Calculated properties

Within r2SCAN+rVV10, cubic O4SrTl2 in Fd-3m is found to have a formation energy of -1.5 eV/atom.
orthorhombic BiClH2Na6 in Pmn21 was studied in DD-RSH-CAM with spin-orbit coupling, where its calculated band gap equals 2.5 eV.
NaCa2ReH6 in P21/c was studied in r2SCAN (remark: the crystal is unstable), where its energy to give off H2 equals 0.44 eV per molecule.
monoclinic CoLa2NiO6 in P21/c was studied in HSE06, where its calculated least direct gap equals 2.37 eV and its density equals 7.17 g/cm³.
tetragonal LaRhSi in P4/nmm was studied in PBE, where its calculated band gap equals 0.0 eV. When LaRhSi (cubic, P213) is measured, the band gap is 0 eV (a metal, no gap).
Within r2SCAN+rVV10, orthorhombic CsMnO4P in Pna21 is found to have a formation energy of -2.4 eV/atom.
Within PBEsol+DMFT at 600 K, paramagnetic, triclinic FeO7Ti2V in P-1 (double counting: following, kelvin: 600) is found to have a gap of the paramagnet by DMFT of 0.7 eV, a paramagnet's largest lasting local moment along one axis by DMFT of 4.7 μB and a largest instantaneous local moment along one axis by DMFT of 4.73 μB.
tetragonal O2Sn in I4/m was studied in r2SCAN+rVV10, where its volume equals 15 Å³/atom. Measurements on O2Sn (P42/mnm) find a volume of 11.92 Å³/atom (diffraction).
Within r2SCAN+rVV10, rhombohedral BeNNa in R-3m is found to have a formation energy of -0.6 eV/atom.
Within r2SCAN+D4, SbTe4SI3 in P21/m is found to have a density of 5.35 g/cm³ and an energy above competing phases of 8 meV/atom.
Within r2SCAN+U, Na2Mn(CO3)2 in R-3m is found to have a volume of 11 Å³/atom.
tetragonal Cu2FeS4 in P-42m was studied in PBE, where its volume equals 23 Å³/atom.